Simulation summary

AlFeLa2O6 (P4/mmm, No. 123); PET-OMat-S (machine-learned potential); bulk modulus 128 GPa
Al2InNP2 (I-4m2, No. 119); PBE; lattice constant a 3.762 Å; lattice constant c 15.39 Å; density 3.732 g/cm³; mean distance to the nearest neighbour 2.220 Å
ordered Ba0.5Sr0.5TiO3 (Pm, No. 6); PBEsol+U (remark: doubtful); theoretical smallest direct gap 2.449 eV [measured: Ba0.5Sr0.5TiO3 (alloy, Pm-3m): smallest direct gap 3.96 eV (film, optical transmittance)]
Mn2Co2OF6 (Fd-3m); PBE+U; net magnetic moment 1.46 μB per atom